YSc2N3 (space group C2/m) by RPBE (remark: doubtful: it includes the strain energy of another functional's geometry) => heat of formation -1.85 eV per atom
Ti2Mo2CN (space group I-4m2) by PBE => electronic DOS in a window of about ±0.4 eV centered on the Fermi energy 0.697 states/eV per atom
Sb4Se3Te3 (space group Pm), free-standing 2D crystal, 1L by HSE06 (remark: doubtful) => ionization potential (IP) 5.70 eV
Sc3SbTe6, free-standing 2D crystal by r2SCAN+rVV10 => ionization potential (IP) 5.80 eV
epsilon-MoO3, free-standing 2D crystal, 1L by rev-vdW-DF2 => ionization potential (IP) 8.68 eV; vs observed: MoO3 (Pnma): ionisation energy = 9.5 eV
SnBiSbTe4 (space group R3m), free-standing 2D crystal, 1L by rev-vdW-DF2 (remark: doubtful) => ionization potential (IP) 4.73 eV
Pt2SnSi (space group Pmn2_1), (100) surface, slab thickness = 5.4 Å by PET-MAD-S 1.6 (machine-learned potential) => specific surface energy 1.31 J/m^2
CaCd2P2 (space group P-3m1), substitutional K on the Ca site, 1/6 substitution by WC => calculated widest band gap in the vicinity of the Fermi level 0.992 eV, calculated HOMO-LUMO energy gap ΔE_HL 0.000 eV; vs observed: undoped CaCd2P2 (P-3m1): band gap = 1.58 eV (powder, photoluminescence)
MoTe2, free-standing 2D crystal by PBEsol => electronic DOS in a window of about ±0.4 eV centered on the Fermi energy 0.292 states/eV per atom
InGaPAs (space group P3m1), (11-20) surface, slab thickness = 8.1 Å by PBEsol => calculated lowest direct band-gap energy E_dir 1.441 eV
ZrO2 (space group Pca2_1), (100) surface, slab thickness = 13.3 Å by rigid-ion Morse (force field) (remark: doubtful: the cell isn't fully relaxed) => specific surface energy 2.02 J/m^2; vs observed: ZrO2 (amorphous): mean surface energy = 0.7 J/m² (surface enthalpy, derived from experimental data)
MgZnO2 (space group P3m1) by PBEsol => calculated widest band gap in the vicinity of the Fermi level 2.244 eV, calculated HOMO-LUMO energy gap ΔE_HL 2.244 eV; vs observed: MgZnO2 (alloy, P63mc): band gap = 4.5 eV (film)
cotunnite-type SnCl2 (space group Pnma), Ga substituting for Sn, 1 in 8 by r2SCAN+rVV10 => calculated widest band gap in the vicinity of the Fermi level 1.400 eV, calculated HOMO-LUMO energy gap ΔE_HL 0.974 eV; vs observed: undoped SnCl2 (Pnma): band gap = 3.9 eV (300 K, diffuse reflectance)
Hf2ZrTiO8 (space group I-4) by WC => m_e* 2.92 m_0
AlBNAs (space group R3m), (11-20) surface, 6.5 Å film by PET-OMAD-S (machine-learned potential) => specific surface energy 1.19 J/m^2
marcasite-type NiSb2, (010) surface, slab thickness = 9.6 Å by PBE => electron work function 4.54 eV
Ag4BrCl3 (space group Pm-3m) by PBE => average ε_∞ 5.207, n_avg (long-wavelength limit, mean over directions) 2.282, n_e − n_o 0.000
CdZn3O4 (space group P3m1), neutral Zn vacancy (site 1 of 3), 32-atom cell by revPBE+D3(BJ) (remark: doubtful: the moment doesn't fit the electron count, so bands are partly filled on this k-mesh) => net spin magnetization integrated over the cell 1.863 μ_B, largest on-site spin moment 0.350 μ_B
SnGe (space group R-3m), (0001) surface, 14.1 Å thick hydrogen-passivated film by PBE+D3(BJ) (remark: doubtful: it includes the strain energy of another functional's geometry) => γ (relative to bulk and molecular H2) 0.594 J/m^2
In2Ga2PAs3 (space group R3m), (11-20) surface, slab thickness = 4.1 Å by LDA => calculated E_g 1.53 eV
InAlN2 (space group P3m1), (11-20) surface, slab thickness = 4.9 Å by LDA => ⟨d_NN⟩ 1.890 Å, film thickness (nucleus to nucleus) 3.535 Å, separation of the closest pair of atoms 1.796 Å
L12 TiZn3, (111) surface, slab thickness = 11.1 Å by optB86b-vdW => electron work function 4.02 eV
stishovite (SiO2) (space group P42/mnm), (110) surface, 14.8 Å film by r2SCAN => electron affinity (EA) 3.54 eV; vs observed: SiO2 (amorphous): electron affinity = 0.9 eV (300 K, approximate)
defect chalcopyrite CdGa2Se4 (space group I-4), neutral Ga vacancy defect (site 1 of 2), periodic cell with 35 atoms by LDA => net spin magnetization integrated over the cell 1 μ_B, largest on-site spin moment 0.095 μ_B